Simulation summary

Nb5Ga4 (#193) | PBEsol, at 300 K with vibrations | finite-temperature volume V at room temperature (DFT-PBEsol, vibrations included) 16.35 Å³ per atom [experimental value: volume = 16.60 Å³/atom (diffraction)]
CdIn2Se4 (P-42m) | r2SCAN | electronic contribution to the dielectric constant from r2SCAN 6.75
MgCuAs (P4/nmm) | HSE06 | calculated minimum direct band gap 0.36 eV | density 5.43 g/cm^3 | E_hull (compound itself excluded from the hull) 6 meV/atom
La2Be2O5 (C2/c) | r²SCAN, of the electrons alone, at long wavelengths | optical refractive index 2.060 | n_max − n_min 0.078
LiTaN2 (#141) | r2SCAN | calculated minimum direct band gap 0.61 eV
Rb2At6IBr (#1) | r²SCAN+rVV10 | cell volume per atom 46.3 Å³ per atom
LuBi2S4Cl (#12) | r²SCAN+rVV10 | density 6.65 g/cm^3 | E_hull (compound itself excluded from the hull) 24 meV/atom | cohesive energy 4.10 eV atom⁻¹
tetragonal KBiTi2O6 (#99) | r2SCAN | cell volume per atom 11.9 Å³ per atom